Calculated properties

DFT (PBEsol) gives tetragonal Ga2S2Te (I41md) a theoretical band gap Eg of 1.99 eV. BLYP predicts that cubic LaAu4Zn (F-43m) has a theoretical band gap Eg of 0.00 eV. r2SCAN meta-GGA predicts that tetragonal RbBe4As3 (P4/mmm) has a theoretical band gap Eg of 0.86 eV. HISS gives trigonal Al6PAs3Sb2 (P3m1) (fixed Ga6PAs3Sb2 cell) a theoretical band gap Eg of 1.52 eV. CAM-B3LYP predicts that hexagonal LiSrSb (P-6m2) has a theoretical band gap Eg of 3.28 eV. HSE06 hybrid DFT predicts that BNbO4 (F-43m) has a theoretical band gap Eg of 6.07 eV. DFT (PBEsol) gives hexagonal V3CrB8 (P6/mmm) a theoretical band gap Eg of 0.00 eV. HSE06 hybrid DFT predicts that tetragonal Ta8CuRuRh2 (I4/mmm) has a theoretical band gap Eg of 0.00 eV. HSE06 hybrid DFT predicts that orthorhombic HgSO4 (Pmn21) has a theoretical band gap Eg of 3.23 eV. In experiments on it, the band gap is 4.13 eV (298 K, UV-Vis-NIR transmittance). OFR2 predicts that Zr2VC2N (P-3m1) has a theoretical band gap Eg of 0.00 eV. HSE06 hybrid DFT gives Al4As3Bi (P-43m) (on the lattice of Ga4As3Bi) a theoretical band gap Eg of 0.99 eV. DFT (PBEsol) gives rhombohedral LiFe2IO6 (R3) (fixed LiNi2IO6 cell) a theoretical band gap Eg of 0.63 eV. HSE06 hybrid DFT predicts that orthorhombic Mg6GaAl (Amm2) has a theoretical band gap Eg of 0.00 eV. WC predicts that rhombohedral AlB4N5 (R3m) (P = 10 GPa) has a theoretical band gap Eg of 2.72 eV. HSE06 hybrid DFT predicts that cubic NiCuTe (F-43m) ((001) plane strained biaxially by -3%, remaining dimensions unchanged) has a theoretical band gap Eg of 0.00 eV. PBEsol+D3 predicts that rhombohedral CsNaLiLaI6 (R3) has a theoretical band gap Eg of 2.96 eV. r2SCAN meta-GGA predicts that trigonal V2MoCo9 (P-3m1) has a theoretical band gap Eg of 0.00 eV. HSE06 hybrid DFT gives Ru3As7P5 (P1) (+3% uniaxial strain along [010], other dimensions held) a theoretical band gap Eg of 1.41 eV. PBEsol+U gives CeTeCl (P4/nmm) a theoretical band gap Eg of 0.00 eV. DFT-LDA predicts that W2Se3Te (P3m1) (-3% biaxial strain in the (0001) plane) has a theoretical band gap Eg of 0.78 eV. LDA (VWN) gives Cs2TiIBr4Cl (I4mm) a theoretical band gap Eg of 1.04 eV. HSE06 hybrid DFT gives Cu3AsSe3S (R3m) (at 1 GPa) a theoretical band gap Eg of 0.00 eV. HSE12s+SOC gives rhombohedral Ge5SSe2Te2 (R3m) a theoretical band gap Eg of 0.49 eV. DFT (PBEsol) predicts that rhombohedral Sc2Ir3Ga (R-3m) (fixed Y2Ir3Ga cell) has a theoretical band gap Eg of 0.00 eV.